Simulation summary

formula	symmetry	case	method	remark	result	expt.
Cd1 Mg1 S1 Se1	Pc	-	PBEsol	-	CBM effective mass 0.16 m_e	-
S1 Se3 Sn5 Te1	R3m	-1.5% [0001] uniaxial strain	HISS	-	theoretical VBM–CBM gap 0.00 eV	-
YAlN2	P3m1	-	r2SCAN	-	unit-cell edge length a 3.464 Å; c 5.482 Å; density ρ 4.194 g/cm3; average nearest-neighbour interatomic distance 1.978 Å; shortest Al–X distance (X in the first shell) 1.850 Å; maximum first-shell bond length around aluminum 2.061 Å	-
Al2 Cs2 N2 S1	C2/m	-	TM	-	V/N 20.3 Å^3/atom	-
Pd2Ag2Zn	I4/mmm	-	HSE06	-	single-crystal elastic constant C33 139.8 GPa; single-crystal elastic constant C44 64.08 GPa; Hill-averaged Poisson ratio 0.333; polycrystalline longitudinal elastic wave velocity vl 4.101 km s⁻¹; transverse wave speed cT in a polycrystalline solid 2.050 km s⁻¹; elastic Debye temperature θD 273.4 K	-
N1 S3 Y4	Cmmm	-	MS-B86bl	-	ΔEf -1.89 eV per atom	-
Al3 In2 Ir1 Sc3	P-62m	-	r2SCAN	-	density of states N(E) averaged over approximately EF ± 0.2 eV 0.360 states/eV per atom	-
Al1 Cu1 S2	P3m1	-	HSE12	-	theoretical lowest direct bandgap 3.201 eV	Al1 Cu1 S2 (I-42d): band gap = 3.49 eV (300 K, optical)
Ge4 P4 Ru1	P1	-	PBEsol	without LO-TO splitting	highest Γ-point phonon frequency 416 cm-1	-
Sc2Ni2Si	Immm	-0.75% biaxial strain in the (001) plane	HSE12s	-	density of states N(E) averaged over approximately EF ± 0.2 eV 0.500 states/eV per atom; energy difference ΔE with respect to the unstrained lattice 1.422 meV per atom; ⟨σ∥⟩ (tension positive) -1.940 GPa	-
Ga1 O1 Sc2 Y1	P4/mmm	-	AM05	-	V/N 17.4 Å^3/atom	-
Te	P3_121	under 0.5 GPa	LDA	without LO-TO splitting	highest Γ-point phonon frequency 125 cm-1	Te (P3121) at ambient pressure: highest zone-centre phonon = 141.2 cm⁻¹ (powder, Raman)
C1 N2 Nb2 Ta2	Imm2	-	SevenNet-0 (machine-learned potential)	-	polycrystalline shear modulus in the Voigt-Reuss-Hill approximation 85.12 GPa; modulus of elasticity (Hill average) 229.5 GPa; Hill-averaged Poisson ratio 0.348; polycrystalline longitudinal elastic wave velocity vl 5.685 km s⁻¹; transverse wave speed cT in a polycrystalline solid 2.743 km s⁻¹; elastic Debye temperature θD 397.4 K	-
Ti2ZrMo2	R-3m	-	PBEsol	-	compression modulus 153 GPa	-
Al2 N5 Sc2 Y1	R3m	-	PET-OMat-S+D3(BJ) (machine-learned potential)	without LO-TO splitting	highest Γ-point phonon frequency 704 cm-1	-
Ga3 Pd2	P-3m1	-	WC	-	V/N 16.2 Å^3/atom	-
Ba5 S3 Se1 Te1	Cm	-	r²SCAN+D4	doubtful: it includes the strain energy of another functional's geometry	ΔEf -2.36 eV per atom	-
Rh1 V4	I4/m	in the Ta4Rh lattice	r2SCAN	-	density of states N(E) averaged over approximately EF ± 0.2 eV 1.028 states/eV per atom	-
K2 O1	P4_2/mnm	-	N12	-	compression modulus 23 GPa	-
LaPtGe	P63/mmc	-	r2SCAN	doubtful	phonon-induced electrical resistivity parallel to the basal plane at 300 K 85.96 μΩ·cm; phonon-limited electrical resistivity ρc at 300 K 226.1 μΩ·cm; λ 1.885; electron mean free path λ (300 K) 1.353 nm	LaPtGe (tetragonal LaPtSi-type, ordered ternary variant of alpha-ThSi2, I41md): electron–phonon coupling constant = 0.67 (by McMillan's formula, specific heat and Tc)
Cs1 Ir1 Te2	R-3m	+2.25% [0001] uniaxial strain	r2SCAN	-	theoretical VBM–CBM gap 1.13 eV	-
Nb1 W3	Pm-3n	-	HSE06	-	density of states N(E) averaged over approximately EF ± 0.4 eV 0.569 states/eV per atom; frequency of the highest optical mode at Γ in the computed cell 259.1 cm-1; mixing energy relative to W and Nb in the Pm-3n structure 75.52 meV per atom	-
BaBi2O4	C2/m	-1.2% biaxial strain in the (100) plane	r²SCAN+D3(BJ)-ATM	-	V/N 19.0 Å^3/atom	-
Ge1 Mg1 N2	P3m1	-1% [0001] uniaxial strain	rMGGAC	doubtful: the run may have ended in a false, metastable or unconverged electronic or spin state	theoretical VBM–CBM gap 0.90 eV	Ge1 Mg1 N2 (Pna21): band gap = 4.28 eV (film, optical transmittance)